HSE gives ErTlS2 (R-3m) a net spin moment of 0.75 μB/atom.

MS-PBEl gives tetragonal intermetallic Hf5MoCo4 (#123) a net spin moment of 0.35 μB/atom.

GGA-PBEsol predicts that tetragonal MnAl (manganese aluminum) (#123) (+3% [110] uniaxial strain, lateral dimensions fixed) has a net spin moment of 1.15 μB/atom.

GGA-PBEsol predicts that hexagonal FeMg6Ge2 (iron magnesium germanide) (#189) ((11-20) plane strained biaxially by -1.5%) has a net spin moment of 0.17 μB/atom.

r2SCAN-L predicts that orthorhombic MnVO4 (manganese vanadium oxide) (#26) has a net spin moment of 0.67 μB/atom.

GGA-PBEsol gives monoclinic Rb2TlTb3S6 (rubidium thallium terbium sulfide) (#12) (at 0.5 gigapascals) a net spin moment of 1.50 μB/atom.

r²SCAN predicts that orthorhombic FeCuSi (iron copper silicide) (#63) (at 16 gigapascals) has a net spin moment of 0.00 μB/atom.

GGA-PBEsol gives tetragonal intermetallic Fe6PtPdNi2 (#99) ((001) plane strained biaxially by -1.5%) a net spin moment of 1.79 μB/atom.

HSE predicts that monoclinic HfMoSn2Se8 (hafnium molybdenum tin selenide) (#12) ((010) plane strained biaxially by -2.25%) has a net spin moment of 0.16 μB/atom.

DFT-LDA predicts that tetragonal Na3MoO4 (sodium molybdenum oxide) (#121) (using the Na3CrO4 cell parameters) has a net spin moment of 0.11 μB/atom.

GGA-PBEsol predicts that full-Heusler Co2FeSi ([001]–[110] shear strain: +1.8%) has a net spin moment of 1.30 μB/atom. In the lab, unstrained Co2FeSi (full Heusler, Fm-3m) shows a saturation moment per atom of 1.48 μB.

MGGAC gives rhombohedral intermetallic GdNiPd3In (#160) a net spin moment of 1.13 μB/atom.

OFR2 predicts that alpha-Sr2VO4 (I4/mmm) (-1.5% biaxial strain in the (100) plane, other dimensions held) has a net spin moment of 0.12 μB/atom.

AM05 predicts that tetragonal intermetallic LaMnTiSn2 (#119) (remark: doubtful) has a net spin moment of 0.39 μB/atom.

HSE predicts that rhombohedral MnPtTe (manganese platinum telluride) (#160) (-0.5% uniaxial deformation along [1-100]) has a net spin moment of 0.00 μB/atom.

rMGGAC gives NbMnIn (P63/mmc) a net spin moment of 0.88 μB/atom.

r²SCAN predicts that CoAu3 (Pm-3m) (remark: not the ground state; doubtful) has a net spin moment of 0.51 μB/atom.

LAK gives Mn2PtIn3 (P4/mmm) a net spin moment of 1.20 μB/atom.

HSE predicts that MnFeCo3Ni2Pd (P-1) has a net spin moment of 1.87 μB/atom.

GGA-PBEsol gives trigonal Cu2VAlO4 (copper vanadium aluminum oxide) (#164) a net spin moment of 0.03 μB/atom.

MS2 predicts that cubic Mn7Ge (manganese germanide) (#225) has a net spin moment of 3.15 μB/atom.

r2SCAN+rVV10 predicts that tetragonal intermetallic MnRh2Pb4 (#123) (remark: not the ground state) has a net spin moment of 0.00 μB/atom.

GGA-PBEsol predicts that trigonal intermetallic CoAuAgSn2 (#156) (AFM stacking of FM (10-10) layers) has a net spin moment of 0.00 μB/atom.

DFT-LDA gives FeTa2TeS5 (Cm) a net spin moment of 0.23 μB/atom.

mBEEF gives trigonal SrOsFeO6 (strontium osmium iron oxide) (#162) (remark: not the ground state) a net spin moment of 0.31 μB/atom.

r²SCAN gives tetragonal Mg4ZrScFe2Rh8 (#139) a net spin moment of 0.53 μB/atom.

DFT-LDA predicts that NbMn8Ni3 (P3m1) has a net spin moment of 0.00 μB/atom.

HSE predicts that monoclinic NaFeO2 (sodium ferrite) (#13) has a net spin moment of 0.00 μB/atom. In experiments on NaFeO2 (R-3m), the saturation moment per atom is 1.25 μB (in a saturating field, pulsed-field magnetization to 25 T).

GGA-PBEsol predicts that monoclinic V2GeO6 (#12) (AFM stacking of FM (010) layers) has a net spin moment of 0.00 μB/atom.

HSE gives calcite-type FeBO3 (R-3c) (+2% uniaxial strain along [0001]) a net spin moment of 0.00 μB/atom.

HSE gives tetragonal intermetallic Mn2PtPdNi2 (#123) a net spin moment of 1.76 μB/atom.

HSE gives cubic ordered AmAs0.25P0.75 (#221) a net spin moment of 3.00 μB/atom.